DFT results

compound & symmetry & case & method & remark & result & experiment \\
\hline
orthorhombic BaPd2Sn & Pnma, orthorhombic & - & r2SCAN meta-GGA & - & calculated energy gap 0.00 eV & - \\
tetragonal Na3MoO5 & P42/ncm, tetragonal & - & r²SCAN+U & the magnetic order is undecided & max. atomic moment 0.87 Bohr magnetons; spontaneous magnetization 0.09 T; energy change from FM to the most stable non-FM ordering 0.0 meV per magnetic atom & - \\
rhombohedral ordered Ge0.75Si0.25Te & R-3m, rhombohedral & - & r²SCAN+rVV10 & - & density ρ 5.64 g/cc; cohesive energy 3.39 eV/atom; density of states at the Fermi level 0.064 per eV per atom & - \\
tetragonal Ti3GeO8 & P-4m2, tetragonal & - & r2SCAN meta-GGA & - & magnetic moment per atom 0.00 μ_B/atom & - \\
CuV2O4 & Fd-3m & - & r2SCAN meta-GGA & - & ΔHf -2.16 eV/atom & - \\
cubic Cs3AsSe3 & P213, cubic & - & r²SCAN+rVV10 & - & ΔHf -1.10 eV/atom & - \\
rhombohedral EuZnIn12Se7S7 & R3, rhombohedral & - & r²SCAN+rVV10 & - & ΔHf -0.66 eV/atom & - \\
rhombohedral CoPt & R-3m, rhombohedral & - & r2SCAN meta-GGA & - & V/N 13.4 Å³ per atom & CoPt (P4/mmm): volume 13.34 Å³/atom (diffraction) \\
rhombohedral CuTaW3Mo3S14 & R3, rhombohedral & - & r²SCAN+rVV10 & - & K0 69 GPa & - \\
γ-CaSO4 & P6222, hexagonal & - & r²SCAN+rVV10 & - & magnetic moment per atom 0.00 μ_B/atom & - \\
tetragonal Ni2Ge & P4/nmm, tetragonal & (001) face & the study of adsorption in HSE06 (starting from r²SCAN's structures) & - & ΔE_H* (HSE06) 0.31 eV; CO adsorption energy (HSE06) -1.44 eV; HSE06-calculated ΔE_H* − ΔE_CO* 1.74 eV & - \\
Sb2AsSe & Cm & - & r²SCAN+D4 & - & V/N 26.1 Å³ per atom & - \\
tetragonal SrPt2O5 & P42/mnm, tetragonal & - & HSE06 hybrid DFT & - & calculated smallest direct gap 2.19 eV & - \\
hexagonal Zr5Ni2 & P63/mmc, hexagonal & - & r2SCAN meta-GGA & - & ΔHf -0.16 eV/atom & - \\
FeBe2 & P3m1 & (0001) surface & r2SCAN meta-GGA & on the second side of (0001), next to Be and Fe & N2 dissociated-state energy with the fragments next to each other (r2SCAN meta-GGA) -1.22 eV & - \\
NaCo4GeO10 & C2/m & - & r2SCAN meta-GGA & - & magnetic moment per atom 0.06 μ_B/atom & - \\
triclinic K2SbAsF10 & P1, triclinic & - & derived from HSE06, and from the study of self-trapping (r²SCAN+rVV10, with the carrier's self-interaction removed), with any spin-orbit correction & - & calculated energy gap, corrected for any spin-orbit coupling, minus the depth of the self-trapped hole (STH) state measured from the VBM 1.27 eV & - \\
tetragonal BiAlSnO6 & P42nm, tetragonal & - & G₀W₀@r²SCAN & - & calculated G0W0 band gap 2.37 eV & - \\
cubic Cs2NaTa2As4O12Cl & Fd-3, cubic & - & r2SCAN meta-GGA & - & V/N 20.2 Å³ per atom & - \\
monoclinic ordered BeGeAs0.5P1.5 & C2, monoclinic & (30-1) face & the study of adsorption in HSE06 (starting from r²SCAN's structures) & - & CO adsorption energy (HSE06) -0.73 eV & - \\
LiBi3O8 & Immm & (211) surface & r²SCAN+rVV10 & - & surface energy 0.77 J m-2 & - \\
monoclinic Li3CuHgZnSnSiS8 & P2, monoclinic & - & r2SCAN meta-GGA & - & ΔHf -0.89 eV/atom & - \\
rhombohedral MnAlI3 & R-3, rhombohedral & - & r²SCAN+U+rVV10 & - & magnetic moment per atom 0.00 μ_B/atom & - \\
monoclinic VO2F·H2O & Pc, monoclinic & - & r²SCAN+D4 & - & magnetic moment per atom 0.00 μ_B/atom & - \\
Co5Pt4 & Cmcm & (001) surface & r2SCAN meta-GGA & - & work function φ 5.00 eV & - \\
monoclinic Ni2IrPt2Cu9Ga2 & P2/m, monoclinic & (21-2) face & r2SCAN meta-GGA & - & r2SCAN E_ads(CH4, molecular) -0.07 eV & - \\
trigonal Cs3Y6Sb2AsTe6 & P-31m, trigonal & - & HSE06 hybrid DFT & - & calculated electronic band gap Eg with SOC included 0.55 eV & - \\
cubic Cu3TaSe2S2 & F-43m, cubic & - & r2SCAN meta-GGA & - & high-frequency dielectric constant ε∞ (r2SCAN) 6.22 & - \\
LaAlN2 & P4/nmm & (100) surface & r²SCAN+rVV10 & - & surface energy 1.61 J m-2 & - \\
monoclinic NiB36N36 & C2/m, monoclinic & - & r²SCAN+rVV10 & - & calculated energy gap 2.40 eV & - \\
trigonal YCu2ScSe4 & P3m1, trigonal & point defect H_i & r²SCAN, against HSE06's band edges & - & donor transition level below the conduction band minimum 1.01 eV; acceptor transition level relative to the valence band maximum 0.74 eV; min(ET − EV, EC − ET) for the deepest defect level 0.74 eV; defect formation energy of interstitial hydrogen in the +1 charge state for EF at the top of the valence band 1.17 eV & - \\
TeSe & P1 & (110) surface & r²SCAN+rVV10 & - & surface energy 0.24 J m-2 & - \\